First-principles data

* rhombohedral ordered InGa₀.₅Al₀.₅O₃ in R3, ε_[0001] = +3%, uniaxial: PBE+D3(BJ) computed minimum vertical band gap 1.832 eV
* tetragonal ordered AlAs₀.₅Sb₀.₅ in P-4m2: PBE computed minimum vertical band gap 0.674 eV
* ordered W₀.₅Mo₀.₅S₂, atomically thin sheet, strained +1.5% along both in-plane axes: HSEsol computed minimum vertical band gap 2.213 eV
* HfSiN2O in Cm: PBE computed minimum vertical band gap 3.143 eV
* SnGe3Se4, sheet, -0.8% biaxial strain in its plane: rSCAN (remark: doubtful: it relaxed to a cell whose proportions differ from the given one's by over 8%) computed minimum vertical band gap 1.718 eV
* trigonal InGa₃Al₂As₆ in P3m1, +0.5% (11-20) biaxial strain: r2SCAN+rVV10 computed minimum vertical band gap 0.672 eV
* cubic barium selenate in F-43m, under an applied pressure of 7.5 GPa: WC computed minimum vertical band gap 3.485 eV
* tetragonal ordered Mg₀.₅Zn₀.₅O in P-4m2, (001)-plane biaxial strain: -3%, cell clamped out of plane: PBEsol0 computed minimum vertical band gap 4.633 eV; vs expt.: Mg0.5Zn0.5O (alloy, P63mc): band gap 4.5 eV (film)
* orthorhombic KScSn₂O₆ in Amm2, under an applied pressure of 4 GPa: PBE0 computed minimum vertical band gap 5.032 eV
* cristobalite-like boron phosphate, ε = -1.5% along [110], all other strain components zero: HSE06 computed minimum vertical band gap 9.461 eV
* V2O5 in Cm, on the lattice of Ta2O5: WC computed minimum vertical band gap 1.561 eV; vs expt.: unstrained V2O5 (Pmmn): smallest direct gap 2.3 eV (powder, diffuse reflectance)
* monoclinic ordered Na₀.₅Li₀.₅ScHf₂O₆ in Pm: HSE06 computed minimum vertical band gap 5.806 eV